Computed values

SrIr2Ge2 (100) in I4/mmm, No. 139, 4.2 Å film / GGA-PBEsol (remark: doubtful) / DOS within ~0.2 eV of E_F: 0.768 states/eV per atom
YPt3P in I4mm, No. 107, neutral Pt monovacancy (V_Pt) (12-fold site), 25-atom cell, from the pure elements / GGA-PBEsol / energy of formation: 1.97 eV
HgZn2S2Se (11-20) in R3m, No. 160, 9.8 Å film / HSE / average nearest-neighbor distance ⟨d_NN⟩: 2.375 Å / film thickness (nucleus to nucleus): 9.003 Å / shortest interatomic distance: 2.259 Å
In8MgSe7 in P3m1, far pair / MACE-MPA-0 (machine-learned potential) (remark: doubtful: it includes the strain energy of another functional's geometry) / energy of the pair relative to the two isolated defects: -0.712 eV
Sc2Fe3Si (10-10) in P63/mmc, No. 194, 12.7 Å film / HSE / computed band-gap energy: 0.00 eV
Zr3GeO8 in I-42m, No. 121, Re at the Zr position (Re_Zr) (4-fold site), 8.33% Re / GGA-PBEsol / computed maximum bandgap in the neighbourhood of the Fermi energy: 2.312 eV / computed occupied-unoccupied gap: 0.000 eV
BiNbO4 in P-1 / GGA-PBEsol / computed maximum bandgap in the neighbourhood of the Fermi energy: 2.523 eV / computed occupied-unoccupied gap: 2.523 eV; vs experiment: band gap 3.36 eV (powder, diffuse reflectance)
Hf3ZrN2 in P-3m1, No. 164, W at the Zr position (W_Zr), 1 in 6 / r²SCAN / DOS within ~0.4 eV of E_F: 0.571 states/eV per atom
FeSi2 in P4/mmm, (101) surface, 11.9 Å film / HSE (remark: doubtful: it includes the strain energy of another functional's geometry) / specific surface energy: 1.67 J/m^2
CuZnAs (110) in F-43m, No. 216, 4.1 Å film / r2SCAN+rVV10 / specific surface energy: 0.74 J/m^2
AgTeSe4 in P2/c, (010) surface, 7.9 Å film / GGA-PBEsol / specific surface energy: 0.51 J/m^2
Cs2SnBr2Cl4 in I4/mmm, I substituting for Br, 1 in 8 / HSE (remark: doubtful) / computed maximum bandgap in the neighbourhood of the Fermi energy: 2.950 eV
Cd3Zn2S3Se2 (100) in Imm2, No. 44, 8.1 Å film / HISS / ionization potential: 6.61 eV
NiAl6 in R-3, No. 148, neutral Ni-on-Al antisite defect (Ni_Al), 63-atom cell, Ni-rich / MACE-MPA-0 (machine-learned potential) / energy of formation: -1.31 eV
LiAlP2S6, Pb substituting for P in a sheet, 1 in 8 / MS0 / ionization potential: 6.60 eV
PrAu2In in Fm-3m, (110) surface, 5.0 Å film / LDA+U (remark: doubtful: the cells may be in different spin or electronic states, so their differences needn't come from the stated change) / specific surface energy: 0.27 J/m^2